1. Hf5TiN6 (space group P4/mmm, tetragonal), uniaxial strain ∥ [100]: +2%: PET-OMAD-S (machine-learned potential) volume 11.2 A^3/atom
2. ScYAlN3 (space group P3m1): PBEsol volume 11.2 A^3/atom
3. In2PSb (space group R3m), +0.8% biaxial strain in the (11-20) plane: PBEsol volume 30.2 A^3/atom
4. WMoS2Se2 (space group Pm, monoclinic), (001) biaxial strain, ε = +1.5%: r2SCAN+D3(BJ) volume 19.6 A^3/atom
5. pyrargyrite (Ag3SbS3) (space group R3c, rhombohedral), under an applied pressure of 1 GPa: PBE volume 22.8 A^3/atom; vs observed: Ag3SbS3 (R3c) at ambient pressure: volume = 21.94 Å³/atom (diffraction)
6. Sr2TiSnO6 (space group Fm-3m, cubic), under an applied pressure of 6 GPa: MACE-MPA-0 (machine-learned potential) volume 12.5 A^3/atom
7. AuCl (space group I4/mmm, tetragonal): optB88-vdW volume 21.8 A^3/atom
8. HfNbCN (space group R3m), -1.5% uniaxial strain along [0001]: RPBE volume 11.7 A^3/atom
9. HgZnSe2 (space group P3m1, trigonal), under an applied pressure of 3 GPa: PET-OMat-S (machine-learned potential) volume 25.6 A^3/atom
10. BaLaCuBO5 (space group P4bm, tetragonal): PBEsol volume 12.7 A^3/atom; vs observed: volume = 12.96 Å³/atom (diffraction)
11. CeFeCoP2 (space group I-4m2, tetragonal): PBE volume 15.0 A^3/atom
12. CoZnSiO4 (space group Imma, orthorhombic), (100) biaxial strain, ε = -1%: PBEsol volume 9.6 A^3/atom
13. PdNiGe2 (space group Pmc21, orthorhombic): r²SCAN volume 14.7 A^3/atom
14. Al4C2Sn (space group R3m, rhombohedral): PET-OMat-S (machine-learned potential) volume 15.8 A^3/atom
15. CoAu2CuSn4 (space group P2/m, monoclinic), uniaxial strain ∥ [001]: +1.5%: r²SCAN volume 20.0 A^3/atom
16. Mo4Se3S5 (space group Cm), -1.2% biaxial strain in the (100) plane: GFN1-xTB (tight binding) (remark: doubtful: it relaxed to a cell whose proportions differ from the given one's by over 8%) volume 18.3 A^3/atom
17. In2NP (space group P-6m2, hexagonal): optB88-vdW volume 25.7 A^3/atom
18. Cd4SSeTe2 (space group Pm, monoclinic): PBE volume 31.7 A^3/atom
19. HfNb3N4 (space group Pm-3m, cubic): MACE-MPA-0 (machine-learned potential) volume 11.2 A^3/atom
20. LiICl2 (space group R-3m), at 3 GPa: PET-OMat-S+D3(BJ) (machine-learned potential) volume 25.5 A^3/atom
21. Sr2HfZrO6 (space group P4/mmm, tetragonal): PBEsol volume 14.0 A^3/atom
22. K2MgGeO4 (space group F-43m): PBE volume 18.7 A^3/atom
23. HfZrTi2Se8 (space group Pmm2, orthorhombic), (001) biaxial strain, ε = +2%: CHGNet 0.3.0 (machine-learned potential) volume 25.4 A^3/atom
24. GeSiCSn (space group R3m): MACE-MPA-0 (machine-learned potential) volume 18.8 A^3/atom